Simulation summary

At the HISS level, C4H10F4GeS2 [P21/c] (at 3 GPa) shows an electron effective mass of 1.84 m0. At the DFT (r2SCAN) level, scandium sesquiselenide (Sc₂Se₃) [Immm, orthorhombic] shows an atomic volume of 32.7 Å³ per atom. At the DFT-PBEsol level, PtTiSi₂ [Pmmm, orthorhombic] (uniaxial [010] strain of -1%) shows a density of states within about 0.2 eV of the Fermi energy of 0.544 states/eV per atom, an average Fermi velocity of 4.546 10⁵ m/s, a strain energy of 0.241 meV/atom and a longitudinal stress in uniaxial tension (+) or compression (−) of -0.360 GPa. At the DFT-PBEsol level, AlGa₃Ta₄ [Pmm2, orthorhombic] (uniaxial [001] strain of +1.5%) shows an atomic volume of 16.1 Å³ per atom. According to HSE06+D3(BJ), potassium hexabromopalladate (K₂PdBr₆) [R3̄, rhombohedral] has a ΔHf of -1.27 eV atom⁻¹. At the r²SCAN+D3(BJ) level, C8H16N2O8S2 [P-1] (-1.5% uniaxial strain along [001], other dimensions held) (remark: doubtful) shows a mh* (harmonic average over directions) of 7.654 m0. According to MACE-MPA-0 (machine-learned potential), CsCaP [P4/nmm] (remark: without LO-TO splitting) has a maximum zone-center phonon frequency (no LO-TO splitting) of 230 cm^-1. At the DFT-PBEsol level, PtU [Cmcm, orthorhombic] ((001) plane strained biaxially by +2.4%) (remark: doubtful: a label or description may not fit the structure that was computed; without LO-TO splitting) shows a maximum zone-center phonon frequency (no LO-TO splitting) of 148 cm^-1. At the WC level, In₂ScSiS₂ [C2/c, monoclinic] (1 GPa) shows a density of states within about 0.4 eV of the Fermi energy of 0.271 states/eV per atom. At the hybrid DFT (HSE06) level, K6Fe2O5 [Cm] (-0.8% uniaxial strain along [001]) (remark: doubtful: the cell may not be fully relaxed) shows a largest on-site spin moment of 3.570 μ_B and a strain energy of 0.249 meV/atom. According to DFT (r2SCAN), potassium hexafluoropalladate(IV) (K₂PdF₆) [Fm3̄m, cubic] (remark: doubtful) has a mh* (harmonic average over directions) of 4.945 m0. At the mBEEF level, Ag₂PbC₂O₆ [P3̄, trigonal] (with the lattice vectors of CaAg₂C₂O₆) shows a computed band-gap energy of 3.20 eV. According to hybrid DFT (HSE06), L12 TiPt3 [Pm-3m] (-3% uniaxial strain along [110], other dimensions held) (remark: doubtful) has a density of states within about 0.2 eV of the Fermi energy of 0.224 states/eV per atom and an average Fermi velocity of 3.631 10⁵ m/s. According to M06, sodium tetrathiophosphate (Na₃PS₄) [Pmn2₁, orthorhombic] has a computed direct band gap of 4.485 eV. Measurements on Na3PS4 (P-421c) find a band gap of 4.05 eV (powder, UV-vis diffuse reflectance). At the r²SCAN+SOC level, Lu2O2Cl5 [Cmmm] (on the lattice of U2O2Cl5) shows a density of states within about 0.2 eV of the Fermi energy of 1.749 states/eV per atom. At the DFT (r2SCAN) level, TlGeP [P3m1, trigonal] shows a ΔHf of 0.12 eV atom⁻¹. At the DFT-PBEsol level, Al₃VZr₂ [R3̄m, rhombohedral] (FM ordering) shows an elastic constant C33 of 245.0 GPa, an elastic constant C44 of 89.78 GPa, a largest on-site spin moment of 0.000 μ_B, a Poisson's ratio νH in the Hill approximation of 0.228, a polycrystalline longitudinal elastic wave velocity vl of 6.902 km/s and a S-wave velocity of the polycrystalline material of 4.096 km/s. At the SevenNet-l3i5 (machine-learned potential) level, Ag₄CaBa₃Se₂Te₂F₄ [I4mm, tetragonal] shows an atomic volume of 23.7 Å³ per atom. According to DFT-PBEsol, Ni₇PdPtFe₃ [Pmm2, orthorhombic] has a density of states within about 0.4 eV of the Fermi energy of 0.904 states/eV per atom, a spin polarization around the Fermi energy of -57.89 % and a largest on-site spin moment of 3.036 μ_B. According to DFT (r2SCAN), Ni₃Co₄Ir [P3m1, trigonal] has a ΔHf of 0.05 eV atom⁻¹. According to HSE06+D3(BJ), C₂₈H₂₄N₂O₄S₄ [P1̄, triclinic] has a computed direct band gap of 1.936 eV. At the revPBE0 level, C4H24Cl2N8NiO8Se4 [P-1] shows a net magnetic moment μ of 0.04 Bohr magnetons per atom. According to HSE12, ilmenite-type zinc metasilicate [R3̄, rhombohedral] ((101̄0) plane strained biaxially by +1%) has a computed direct band gap of 6.473 eV. At the HSE06+D3(BJ) level, C₆H₈N₃S₅Re [P1̄, triclinic] shows a bulk modulus B0 of 13 GPa.